First-principles data

rutile CrO2 (P4_2/mnm, No. 136) | r2SCAN+U | net spin moment 0.67 μ_B/atom [experimental value: saturation moment per atom 0.667 μB (0 K)]
gamma-Ni31Si12 | PBE0 | net spin moment 0.00 μ_B/atom
isoferroplatinum (FePt3) | RPBE (remark: in its own antiferromagnetic order) | net spin moment 0.00 μ_B/atom [experimental value: Fe0.25Pt0.75 (alloy, Fm-3m): saturation moment per atom 0.94 μB (4.2 K, magnetization)]
CeCoIn5 (P4/mmm, No. 123) | revPBE | net spin moment 0.12 μ_B/atom
C15 LuRh2 (Fd-3m) | r2SCAN+rVV10 | net spin moment 0.00 μ_B/atom
PbSe2Ta (P-6m2, No. 187) | optB88-vdW | net spin moment 0.00 μ_B/atom
WCl4 (C2/m) | r2SCAN0 | net spin moment 0.00 μ_B/atom
Ni2Sc (Fd-3m, No. 227) | vdW-DF2 | net spin moment 0.00 μ_B/atom
Cu3Au-type HfRh3 | RPBE | net spin moment 0.00 μ_B/atom
CuF (F-43m, No. 216) | SCAN | net spin moment 0.04 μ_B/atom
9R-BaRuO3 (R-3m) | RPBE | net spin moment 0.00 μ_B/atom [experimental value: BaRuO3 (3C cubic perovskite, Pm-3m): saturation moment per atom 0.16 μB]
β-tungsten oxide (O29W10) | PBE | net spin moment 0.00 μ_B/atom
Cl3V (R-3, No. 148) | BLYP (remark: it relaxed far from the starting structure) | net spin moment 0.50 μ_B/atom
Heusler Co2FeSi | PBE0 | net spin moment 1.50 μ_B/atom [experimental value: saturation moment per atom 1.45 μB (polycrystal, 4.2 K, SQUID magnetometry)]
A15 GeV3 (Pm-3n, No. 223) | SCAN | net spin moment 0.13 μ_B/atom
CdI2-type I2Mn | optB88-vdW (remark: in its own antiferromagnetic order) | net spin moment 0.00 μ_B/atom